CuAgB2S4 in I-4 (+2.4% biaxial strain in the (100) plane, other dimensions held) was studied in PBEsol+U, where its theoretical band gap equals 2.05 eV.

Within rVV10, YAuSTe in No. 166 is found to have a single-crystal elastic constant C44 of 4.67 GPa and a ν_VRH of 0.413.

Within HSE06, ordered AlP0.6Sb0.4 in No. 160 is found to have a theoretical band gap of 1.00 eV.

Within r2SCAN, K3AuS2 in R-3c is found to have a static dielectric constant κ of 6.2.

Within r2SCAN, K2NiF4-type Ba2ZrO4 (uniaxial strain ∥ [100]: +1%) (remark: doubtful: two programs disagree under PBEsol) is found to have a minimum distance from Ba to its nearest neighbors of 2.623 Å.

K3Ag3P2 in R-3m was studied in PBEsol, where its directionally averaged hole effective mass (harmonic mean) equals 0.520 m_0, its isotropic shear modulus μ (Hill approximation) equals 12.35 GPa, its VRH Young's modulus equals 32.44 GPa, its single-crystal elastic constant C11 equals 48.53 GPa and its single-crystal elastic constant C12 equals 14.29 GPa.

Within PBEsol, W2Co6AlCu3 in No. 107 is found to have a density of electronic states g(E) within roughly 0.4 eV on either side of the Fermi level of 1.079 states/eV per atom, a spin polarisation of the electronic states near the Fermi level of -30.63 %, an isotropic shear modulus μ (Hill approximation) of 97.11 GPa, a VRH Young's modulus of 254.1 GPa, a highest Γ-point phonon frequency of the simulation cell of 334.9 cm-1 and a largest on-site spin moment of 1.322 μ_B.

Within PET-MAD-S 1.6 (machine-learned potential), PdIn2 in R-3m is found to have a lowest Γ-point phonon frequency excluding acoustic modes (imaginary reported as negative) of 71.67 cm-1.

Sc2RuP in No. 38 was studied in PBEsol, where its volume equals 17.0 Å3/atom.

Experiment gives BaZnBO3F (P-6) an optical gap of 5.56 eV (UV cut-off). BaZnBO3F in No. 174 was studied in TASK, where its theoretical band gap equals 6.00 eV.

Measurements on ZnSe (zincblende, F-43m) at ambient pressure find a highest zone-centre phonon of 207 cm⁻¹ (Raman scattering). Within r2SCAN, zinc-blende ZnSe in F-43m (at 0.5 GPa) (remark: without LO-TO splitting) is found to have a highest-frequency Γ mode without LO–TO splitting of 207 cm-1.

normal spinel CuGa2O4 was studied in r2SCAN, where its volume equals 10.3 Å3/atom.

Within PET-OMat-S (machine-learned potential), BaAuMg2Si in No. 107 (remark: without LO-TO splitting) is found to have a highest-frequency Γ mode without LO–TO splitting of 251 cm-1.

Within r2SCAN+SOC, ZrCu5Sb in P4/mmm is found to have a volume of 16.1 Å3/atom.

Sr2AsCl in R-3m (+2% biaxial strain in the (0001) plane) was studied in r2SCAN, where its strain perpendicular to the (0001) plane equals -1.875 %.

ordered Mg0.5Cd0.5PbSb2 in No. 82 was studied in PBEsol, where its density of electronic states g(E) within roughly 0.2 eV on either side of the Fermi level equals 0.088 states/eV per atom.

Within r2SCAN+SOC, VTa2W3 in P4/mmm is found to have a volume of 16.0 Å3/atom.

Within SevenNet-l3i5 (machine-learned potential), ordered Cd0.4Hg0.6Te in No. 160 is found to have a lowest Γ-point phonon frequency excluding acoustic modes (imaginary reported as negative) of 16.93 cm-1.

Within OFR2, ZrHf2O6 in No. 8 is found to have a directionally averaged hole effective mass (harmonic mean) of 2.707 m_0.

In the lab, Cd0.75Hg0.25Te (alloy, F-43m) shows an optical gap of 1.15 eV (film, electrodeposited as x = 0.72, annealed at 300 C with Hg loss, optical absorption). Within GW (G0W0@HSE06), ordered Cd0.75Hg0.25Te in No. 160 (uniaxial strain ∥ [1-100]: +2.25%) is found to have a theoretical smallest direct gap of 0.975 eV.

MgRuNiAl in No. 216 was studied in HISS, where its density of electronic states g(E) within roughly 0.2 eV on either side of the Fermi level equals 0.245 states/eV per atom and its average electron speed at the Fermi level equals 9.341 10⁵ m/s.

Y2CuGa in No. 225 was studied in WC, where its E_form equals -0.45 eV/atom.

Within r2SCAN, Cu5NiSn2 in I4/mmm is found to have an E_form of 0.04 eV/atom.

Hf2CrN3 in Immm was studied in r2SCAN (remark: without LO-TO splitting), where its highest-frequency Γ mode without LO–TO splitting equals 648 cm-1.

Li2GeO3 in Cc was studied in MACE-MPA-0+D3(BJ) (machine-learned potential), where its lowest Γ-point phonon frequency excluding acoustic modes (imaginary reported as negative) equals 126.7 cm-1.

Within HSE06, BaSr2CaSe4 in P2/m (-3% uniaxial strain along [100], other dimensions held) is found to have a lowest Γ-point phonon frequency excluding acoustic modes (imaginary reported as negative) of 62.60 cm-1.

Within PET-OMat-S (machine-learned potential), Fe2NiZnC in No. 123 is found to have a highest Γ-point phonon frequency of the simulation cell of 756.5 cm-1 and an energy relative to the composition-weighted average of Fe3ZnC and Ni3ZnC in their Pm-3m forms of 4.550 meV/atom.

Within PBEsol, CaRh3Ga2 in No. 191 is found to have a B_0 of 143 GPa.

TlZnInI2Br4 in C2 was studied in PBEsol, where its theoretical smallest direct gap equals 1.967 eV.

Within PBEsol, Cs2AgTlCl2F4 in I4/mmm is found to have a volume of 23.0 Å3/atom.

HfZrO4 in Pc (-0.5% biaxial strain in the (001) plane) was studied in MN15-L, where its theoretical smallest direct gap equals 5.035 eV.

Within HSE06, ZrRuPtZn in No. 47 (remark: without LO-TO splitting) is found to have a highest-frequency Γ mode without LO–TO splitting of 220 cm-1.